## face-centered cubic nickel
AM05 results
Debye temperature from elastic wave velocities: 516.5 K
observed: Debye temperature = 390 K (bulk value)

## SnGeSe2, sheet
rev-vdW-DF2 results
unit cell dimension a: 4.057 Å
b-axis length: 4.442 Å
average nearest-neighbour interatomic distance: 2.633 Å
distance between the outermost atomic planes: 8.431 Å

## CaNb₂O₆ (calcium metaniobate) [P4₂/mnm], -3.6% biaxial strain in the (001) plane, other dimensions held
PET-OMAD-S (machine-learned potential) results
strain energy Es: 40.79 meV atom⁻¹
direction-averaged in-plane stress σip (positive for tension): -15.73 GPa

## CsKCl2 [Cmcm]
GGA-PBE results
theoretical smallest valence-to-conduction band gap at the same k-point: 4.463 eV

## Al4Te2SeS [P3m1]
PBE+D3(BJ) results
mass per unit volume: 3.707 g/cm^3
average nearest-neighbour interatomic distance: 2.520 Å
unit cell dimension a: 3.857 Å
lattice constant c: 16.49 Å
average nearest-neighbor distance at the 4-coordinate Al site: 2.541 Å

## InBPAs [P-4m2]
PET-MAD-S 1.6 (machine-learned potential) results
bulk modulus B: 93 GPa

## ordered ThPSe₀.₅S₀.₅ [P2₁/m], at 3 GPa
MACE-MPA-0 (machine-learned potential) results
V/N: 21 Å³/atom

## ZrSi₂ (zirconium disilicide) [Cmcm]
r²SCAN results
DOS within ~0.2 eV of EF: 0.233 states/eV per atom

## FeBr₂ (iron dibromide), 2D form, +3% biaxial strain in its plane
HSE results
net magnetization: 1.3 μB/atom

## SbI3 [P63], -1.2% uniaxial strain along [11-20]
HSE06@PBE results
theoretical smallest valence-to-conduction band gap at the same k-point: 2.558 eV
observed: unstrained SbI3 (R-3): band gap = 2.2 eV

## Li₂GdCu₉ [P4/mbm]
PBE+U results
net magnetization: 0.0 μB/atom

## Sc3Ga2N5 [C2/m], -0.75% biaxial strain in the (001) plane
GGA-PBEsol results
remark: doubtful
me*: 0.45 m_0

## WMo2S4TeSe, sheet
revPBE results
remark: doubtful
electron affinity (EA): 3.4 eV

## ordered HfSn₀.₅Si₀.₅O₄ [I-4m2]
GGA-PBEsol results
bulk modulus B: 208 GPa

## HfTaNb₄N₆ [P3m1]
DFT-LDA results
DOS within ~0.4 eV of EF: 0.244 states/eV per atom

## HfSSe [P3m1]
r2SCAN+D3(BJ) results
hole effective mass (harmonic mean over directions): 0.285 m_0

## ordered In₀.₇₅Ga₀.₂₅P₀.₇₅Sb₀.₂₅ [Pm]
GGA-PBEsol results
isotropic shear modulus μ (Hill approximation): 30.10 GPa
Young's modulus (Voigt–Reuss–Hill average): 77.48 GPa
Hill-averaged Poisson ratio: 0.287
hardness (Vickers, empirical estimate): 4.545 GPa
longitudinal sound velocity vl (polycrystalline): 4.494 km s⁻¹
vt (polycrystal): 2.456 km s⁻¹

## ordered Si₀.₅Ge₀.₅ [P3m1]
GGA-PBEsol results
ΔHf: 0.0 eV per atom

## CdZnSi [P-6m2], at 12 GPa
PET-MAD-S 1.6 (machine-learned potential) results
V/N: 16 Å³/atom

## LiGaS₂ (lithium gallium disulfide) [P2₁], +3.6% uniaxial strain along [100]
GGA-PBEsol results
unit cell dimension a: 6.777 Å
b-axis length: 6.159 Å
lattice constant c: 7.883 Å
mass per unit volume: 2.842 g/cm^3
average nearest-neighbour interatomic distance: 2.288 Å
smallest first-neighbour distance of gallium: 2.205 Å
observed: unstrained LiGaS2 (Pna21): density = 2.94 g/cm³ (calculated X-ray density)

## HfSiN₂O [Cc]
DFT-LDA results
remark: doubtful
hole effective mass (harmonic mean over directions): 1.843 m_0

## ordered MoS₀.₅Se₁.₅, 2D form, -1.6% biaxial strain in its plane
DFT-LDA results
remark: doubtful
electron affinity (EA): 4.3 eV

## hcp lanthanum metal [P6₃/mmc]
DFT-LDA results
lowest optical phonon frequency at Γ (imaginary shown as negative): 21.14 cm^-1

## Pb₃ZrTi₂O₉ [P4mm]
r²SCAN results
remark: doubtful: it includes the strain energy of another functional's geometry
ΔHf: -2.6 eV per atom

## ordered PbS₀.₅Te₀.₅ [P4/mmm]
GGA-PBE results
ΔHf: -0.4 eV per atom

## Cd4SiS6 [Cc]
GGA-PBEsol results
theoretical bandgap energy: 1.4 eV
observed: band gap = 2.75 eV (monoclinic)

## TaWCrC [P3m1]
DFT-LDA results
V/N: 13 Å³/atom

## Fe₄CoPt₃ [I4/mmm], -1.2% biaxial strain in the (001) plane
PET-OMat-S (machine-learned potential) results
strain energy Es: 1.923 meV atom⁻¹
direction-averaged in-plane stress σip (positive for tension): -1.954 GPa

## CSi₃O₈ [C2]
GGA-PBEsol results
V/N: 12 Å³/atom

## cubic double perovskite barium magnesium tungstate
GGA-PBE results
V/N: 14 Å³/atom
observed: volume = 13.35 Å³/atom (diffraction)

## rock-salt NaBr [Fm-3m]
AM05 results
theoretical bandgap energy: 4.1 eV
observed: band gap = 7.1 eV

## ordered Cs₂Hg₀.₅Cd₀.₅Te [R-3m], -1% biaxial strain in the (0001) plane
GGA-PBE results
theoretical smallest valence-to-conduction band gap at the same k-point: 1.787 eV